Computed values

[r²SCAN] CsCl-type CsI (Pm-3m): cell volume per atom = 49 Å³/atom; vs measured: volume = 47.62 Å³/atom (diffraction)
[r²SCAN] moganite (SiO2), ε_[001] = +1%, uniaxial: electron effective mass = 0.50 m_e; vs measured: SiO2 (amorphous): electron mass = 0.5 m_e (film, tunnelling effective mass, thermally grown thin oxide, Fowler-Nordheim tunnelling)
[PBEsol] Na4Cr4PAs3 (Pmm2), +1.6% uniaxial strain along [001]: density of states N(E) averaged over approximately E_F ± 0.4 eV = 0.545 states/eV per atom, spin polarization near the Fermi level = -10.20 %, max. atomic spin moment m_s = 2.042 μB, strain energy E_s = 0.896 meV/atom, axial stress under uniaxial loading (tensile positive) = 0.795 GPa
[EAM (force field)] trigonal CoAl2 (P-3m1), at 2 gigapascals: lowest q = 0 optical phonon frequency ν_opt (minus sign if imaginary) = 178.8 cm⁻¹
[r2SCAN+rVV10] WMoS4, two-dimensional crystal, uniaxially strained by +3.2% along a shortest lattice vector: CBM depth below vacuum = 4.4 eV
[revPBE+D3(BJ)] trigonal Al4Se3S (P3m1): reciprocal of the direction-averaged inverse hole effective mass = 0.476 m_e
[PBE] rhombohedral Ge2ZrTiO6 (R3m): reciprocal of the direction-averaged inverse hole effective mass = 1.418 m_e
[PBE] rhombohedral YSc3O6 (R3), +1.5% (11-20) biaxial strain: calculated E_g^dir = 4.295 eV
[LDA] monoclinic CdZn5O6 (Cm), +1.2% (100) biaxial strain: cell volume per atom = 12 Å³/atom
[GFN1-xTB (tight binding)] β-tin Si (I41/amd), +1% biaxial strain in the (001) plane (remark: without LO-TO splitting): highest-frequency Γ mode without LO–TO splitting = 282 cm⁻¹; vs measured: unstrained Si (diamond cubic, Fd-3m): highest zone-centre phonon = 520 cm⁻¹ (single crystal, micro-Raman)
[PBE+D3(BJ)] monoclinic BiSbGa2Te6 (Pm), -2.25% [010] uniaxial strain, lateral dimensions fixed: density of states N(E) averaged over approximately E_F ± 0.2 eV = 0.369 states/eV per atom, strain energy E_s = 3.775 meV/atom, axial stress under uniaxial loading (tensile positive) = -1.849 GPa
[PBEsol] Hg2P3Cl (C2/c), +0.8% uniaxial strain along [100]: cell volume per atom = 22 Å³/atom
[AM05] hexagonal Zr4Al3C6 (P6_3/mmc), ε_[0001] = -1.5%, uniaxial: density of states N(E) averaged over approximately E_F ± 0.4 eV = 0.095 states/eV per atom
[PBEsol] orthorhombic Si2As2O (Cmc2_1): cell volume per atom = 20 Å³/atom
[PBE] Sr3NiFe2O6 (P4/mmm): D_calc = 5.381 g/cc, average nearest-neighbor distance = 2.117 Å, cell parameter a = 3.910 Å, c-axis lattice parameter = 10.68 Å, mean bond length between the Ni site and its 4 nearest neighbours = 1.955 Å
[PET-OMAD-S (machine-learned potential)] rhombohedral Zr3Si3N8 (R3): Hill shear modulus = 75.63 GPa, Young's modulus E in the Hill approximation = 195.7 GPa, elastic constant C11 = 255.9 GPa, elastic constant C12 = 111.4 GPa, elastic constant C13 = 90.41 GPa, elastic constant C33 = 333.4 GPa